## NaLi2MoF6 in R-3, under uniaxial strain of -1.5% in the [0001] direction
HSE06 results
lowest zone-center optical phonon frequency (negative if imaginary): 109.0 cm^-1

## orthorhombic tantalum(V) nitride
r2SCAN results
formation energy per atom: -1.3 eV atom⁻¹
measured: formation enthalpy = -849.8 kJ/mol (powder, high-temperature oxide melt drop solution calorimetry)

## cubic SrTiO3 in Pm-3m, +1.12% shear strain between [110] and [001]
PBEsol results
remark: without LO-TO splitting
highest optical phonon frequency at Γ: 538 cm^-1
measured: unstrained SrTiO3 (cubic perovskite, Pm-3m): highest zone-centre phonon = 546 cm⁻¹ (earlier experimental reports)

## Sr2CaZr3N6 in C2/m
HSE06 results
frequency of the highest optical mode at Γ in the computed cell: 615.7 cm^-1
energy of mixing ΔE_mix (reference states: CaZrN2 and SrZrN2, both in space group R-3m): 12.70 meV/atom

## ordered Sn0.2Ge0.2Si0.6 in R3m
GFN1-xTB (tight binding) results
mean atomic volume: 24 Å³/atom

## ordered W0.5Mo0.5Ge2 in C2/m
PBEsol results
mean atomic volume: 15 Å³/atom

## Na4ZnAsP in R3m
PBEsol results
mean atomic volume: 26 Å³/atom

## nickel trifluoride in Pm-3m
PBEsol+U results
electronic density of states near the Fermi level (within about 0.2 eV): 0.291 states/eV per atom
mean Fermi velocity ⟨vF⟩: 3.188 10⁵ m/s
near-EF spin polarization: 73.26 %
highest spin magnetic moment among all atomic sites: 1.259 μ_B

## ordered In0.5Al0.5Y2Zn in R-3m
PBEsol results
formation energy per atom: -0.4 eV atom⁻¹

## Zn4STe3 in Pmm2
r2SCAN+D3(BJ)-ATM results
formation energy per atom: -0.6 eV atom⁻¹

## zinc telluride in P3m1
HSE06 results
theoretical electronic band gap: 2.2 eV
measured: ZnTe (F-43m): band gap = 2.26 eV (bulk)

## LiCo2IO6 in R3
r2SCAN+rVV10 results
formation energy per atom: -1.1 eV atom⁻¹

## MgTi2Au3 in P4/mmm
PBEsol+SOC results
electronic density of states near the Fermi level (within about 0.2 eV): 0.892 states/eV per atom
highest spin magnetic moment among all atomic sites: 0.559 μ_B
maximum absolute m_orb over all atomic sites: 0.011 μ_B

## BaAg2SnTe4 in I222
SevenNet-0 (machine-learned potential) results
remark: without LO-TO splitting
highest optical phonon frequency at Γ: 150 cm^-1

## Ag2CuIn in Imm2
PET-OMat-S (machine-learned potential) results
remark: doubtful; without LO-TO splitting
highest optical phonon frequency at Γ: 158 cm^-1

## TiRhCu4 in F-43m
PET-OMAD-S (machine-learned potential) results
remark: without LO-TO splitting
highest optical phonon frequency at Γ: 404 cm^-1